{"compound": "RbV(HPO3)2", "space_group": "Cmc21", "method": "r2SCAN+U", "remark": "the magnetic order is undecided", "magnetic moment [μB per atom]": 0.17}
{"compound": "GdMnSi", "space_group": "P4/nmm", "experimental value": "saturation moment per atom 1.7 μB (PbFCl type, 77 K, magnetisation)", "method": "r2SCAN+rVV10", "remark": "the magnetic order is undecided", "magnetic moment [μB per atom]": 2.62}
{"compound": "Nb2SrBa3O9", "space_group": "P6_3/m, no. 176", "method": "DFT-HSE06", "calculated band gap [eV]": 5.18}
{"compound": "IrMg4Ca", "space_group": "Cmcm, no. 63", "method": "r2SCAN, for the best-conducting or the mean polarisation", "ħω_p of the lowest plasmon (most conductive polarisation or polarisation average) [eV]": 9.13}
{"compound": "SnCdAg2Te4", "space_group": "I-4, no. 82", "system": "(100) surface plane", "method": "r2SCAN+rVV10", "remark": "perhaps lowered by a distortion", "specific surface energy [J/m²]": 0.47}
{"compound": "V4Ni2O9", "space_group": "Cc, no. 9", "method": "Meep, on r2SCAN+U with the gap of HSE06", "extinction ratio of the wire-grid polariser at a wavelength of 193 nm [dB]": 37.1, "wire-grid transmission for the passed polarisation at 193 nm [%]": 28}
{"compound": "C8N2F4", "space_group": "C2, no. 5", "experimental value": "C8N2F4 (P212121): volume 13.27 Å³/atom (100 K, diffraction)", "method": "r2SCAN+rVV10", "volume per atom [Å3/atom]": 14.0}
{"compound": "PaScSe4", "space_group": "R-3m, no. 166", "method": "r2SCANh", "ΔHf [eV atom⁻¹]": -1.58}
{"compound": "La4As3S", "space_group": "Cmmm, no. 65", "method": "DFT-r2SCAN", "incompressibility [GPa]": 73}
{"compound": "huanzalaite (magnesium tungstate)", "experimental value": "density 6.89 g/cm³", "method": "r2SCAN+rVV10", "calculated density [g/cm^3]": 6.98, "formation energy ΔEcp relative to the most competing phases [meV atom⁻¹]": -110, "cohesive energy per atom [eV atom⁻¹]": 6.28}
{"compound": "Ag3LiO2", "space_group": "Ibam, no. 72", "method": "evGW0", "calculated band gap [eV]": 1.95}
{"compound": "Cu3Mo2O10H2", "space_group": "P-1, no. 2", "method": "r2SCAN+U", "modulus of rigidity [GPa]": 26, "elastic modulus (E) [GPa]": 64}
{"compound": "Ba2(CN2)F2", "space_group": "Cmce", "system": "temperature: 900, bands: hse06, carriers: holes, doping: 19", "method": "phonons at Γ and the response to a field (r2SCAN)", "zero-frequency dielectric constant ε(0) given to AMSET": 9.8, "effective polar-mode energy Epo [meV]": 39}
{"compound": "TlGaTe2 (thallium gallium telluride)", "space_group": "I4/mcm, no. 140", "method": "DFT-PBEsol", "mean linear thermal expansion coefficient at 300 K (full QHA, PBEsol) [ppm/°C]": 38.9, "fraction of the positive contribution to thermal expansion canceled by modes with negative Grüneisen parameters at 300 K (PBEsol) [%]": 0.00}
{"compound": "ordered Ge0.5Si0.5S2", "space_group": "I-4, no. 82", "method": "r2SCAN+rVV10", "calculated band gap [eV]": 2.69}
{"compound": "ordered Hf0.2Zr0.8N", "space_group": "I4/m, no. 87", "method": "DFT-r2SCAN", "modulus of rigidity [GPa]": 158, "elastic modulus (E) [GPa]": 396}